MS-B86bl predicts that Fe3Mo (space group Pm-3m) has an average DOS within approximately ±0.2 eV of the Fermi level of 0.663 states/eV per atom, a Fermi velocity averaged over the Fermi surface of 4.061 10⁵ m/s, a degree of spin polarisation around EF of -30.97 % and a largest on-site spin moment of 0.830 Bohr magnetons.
r²SCAN predicts that Ge5Si7C4 (space group Pm) (at a pressure of 15 GPa) has a cell volume per atom of 14 A^3/atom.
SevenNet-l3i5 (machine-learned potential) gives PtNi3La4O10 (space group P-1) (-1% (001) biaxial strain) a cell volume per atom of 13 A^3/atom.
SOGGA predicts that NbCrN (space group P4/nmm) (+1.6% biaxial strain in the (100) plane, other dimensions held) has an average DOS within approximately ±0.2 eV of the Fermi level of 0.382 states/eV per atom, an energy relative to the unstrained structure of 11.39 meV/atom and an average in-plane normal stress (+ tensile, − compressive) of 10.48 GPa.
GAM gives Lu4NO3 (space group Pm-3m) a bulk modulus B of 124 GPa.
MS-B86bl predicts that C40 vanadium disilicide (space group P6222) (+1% (11-20) biaxial strain) has an average DOS within approximately ±0.2 eV of the Fermi level of 0.575 states/eV per atom, an energy relative to the unstrained structure of 3.830 meV/atom and an average in-plane normal stress (+ tensile, − compressive) of 4.593 GPa.
r²SCAN gives MoTiGe (space group Pnma) (at a pressure of 2.5 GPa) a cell volume per atom of 16 A^3/atom.
HSE06 gives In4KRb3As4H4 (space group R3m) a cell volume per atom of 26 A^3/atom.
r²SCAN gives Al2Ga3As5 (space group I-4m2) (-1% (001) biaxial strain) a cell volume per atom of 23 A^3/atom.
MACE-MPA-0 (machine-learned potential) gives BaSi4O9 (space group C2) a formation energy from the elements of -2.9 eV/atom.
rVV10 gives C13H12Cl2N2OZn (space group P-1) (remark: doubtful: the cell isn't fully relaxed) a hole eff. mass (directional harmonic avg.) of 9.182 m0.
PBEsol predicts that dicobalt boride (space group I4/mcm) (+1.2% (001) biaxial strain) has an a-axis length of 4.960 Å, a c-axis length of 4.121 Å, a density ρ of 8.429 g cm⁻³, a mean nearest-neighbour distance of 2.100 Å, a minimum first-shell coordination distance d_min of B of 2.061 Å and a maximum distance from B to its first-shell neighbors of 2.119 Å. Experiment gives unstrained Co2B (I4/mcm) a = 5.006 Å (295 K, powder XRD) and a density of 8100 kg/m³, or 8.1 g/cm³.